Calculated properties

1. Al4AsS3 in I4/mmm: HSEsol volume 16.9 Å³ per atom
2. NaAlAsH in P6₃mc: PET-OMAD-S (machine-learned potential) volume 18.5 Å³ per atom
3. Ru₃Rh in Pmm2: MACE-MPA-0 (machine-learned potential) volume 13.9 Å³ per atom
4. Sn₂Si₃C₃ in Pm: LDA volume 14.5 Å³ per atom
5. alpha-titanium in P6₃/mmc, -2.4% isotropic strain within the (10-10) plane: AM05 volume 16.3 Å³ per atom [measured: unstrained Ti (P63/mmc): volume 17.64 Å³/atom (diffraction)]
6. wurtzite indium(III) nitride in P6₃mc: LDA volume 15.3 Å³ per atom [measured: volume 15.39 Å³/atom (diffraction)]
7. Co9CuPd2 in Immm: MACE-MPA-0 (machine-learned potential) volume 11.9 Å³ per atom
8. NaBaBi in P4/nmm: PET-OMat-S (machine-learned potential) volume 38.2 Å³ per atom [measured: NaBaBi (P-62m): volume 36.16 Å³/atom (diffraction)]
9. Zn₆S₃Se₂Te in P3m1: HISS volume 22.0 Å³ per atom
10. PtAu3 in P4/mmm: HSE06 volume 16.9 Å³ per atom
11. zirconium monoxide in P4/nmm: r²SCAN-L volume 12.9 Å³ per atom [measured: ZrO (Fm-3m): volume 12.33 Å³/atom (diffraction)]
12. LiMgBN₂ in I-4m2: PBEsol volume 12.6 Å³ per atom
13. YTi₂Al₄ in I4/mmm: r2SCAN volume 18.3 Å³ per atom
14. NbCu₄ in I4/m: HSE06 volume 13.1 Å³ per atom
15. zirconium monosulfide in P4/nmm, -1% isotropic strain within the (001) plane: HSE06 volume 17.5 Å³ per atom [measured: unstrained ZrS (P4/nmm): volume 19.88 Å³/atom (diffraction)]
16. MgCdHg2Se4 in I-42m: PET-OMAD-S (machine-learned potential) volume 27.9 Å³ per atom
17. SrCaNCl in R3m: PBEsol volume 20.3 Å³ per atom
18. SnGe7C4 in P3m1: HSE06 volume 15.9 Å³ per atom
19. Mg4SnS4Te in R3m: r2SCAN volume 20.6 Å³ per atom
20. calcium hydride in P4₂/mnm: TPSS volume 15.5 Å³ per atom [measured: CaH2 (Pnma): volume 12.23 Å³/atom (293 K, diffraction)]
21. In₅P₂As₂Sb in Cm, +1.6% [100] uniaxial strain: GFN1-xTB (tight binding) volume 28.6 Å³ per atom
22. Cu₃BiSe₄ in C2/m: PET-OMAD-S (machine-learned potential) volume 19.7 Å³ per atom
23. La₂Y₂BiSb in Imma: PET-MAD-S 1.6 (machine-learned potential) volume 31.7 Å³ per atom
24. antimony(V) oxide in Fdd2, -1% isotropic strain within the (001) plane: r2SCAN volume 14.4 Å³ per atom [measured: unstrained Sb2O5 (C2/c): volume 11.37 Å³/atom (diffraction)]
25. Sn₂ZrSe₆ in R-3, -3.6% isotropic strain within the (0001) plane: optB88-vdW volume 26.5 Å³ per atom
26. Mg₃Nb₂O₈ in C2/m: r2SCAN volume 11.8 Å³ per atom
27. YAu₄In in Cmmm: r²SCAN+SOC volume 19.6 Å³ per atom
28. SnGe₆Si in P3m1, at 1 GPa: N12 volume 23.4 Å³ per atom
29. YPdAl₅ in P4/mmm: r²SCAN+rVV10 volume 18.1 Å³ per atom
30. Hf₂Pt₂Se₇Te in P3m1, at 8 GPa: r²SCAN+rVV10 volume 20.9 Å³ per atom
31. CdZn₂S₂Se in I-4m2: PET-OMAD-S+D3(BJ) (machine-learned potential) volume 21.4 Å³ per atom
32. Zn₃Y in Pm-3m: rev-vdW-DF2 volume 19.0 Å³ per atom [measured: Zn3Y (Pnma): volume 18.62 Å³/atom (diffraction)]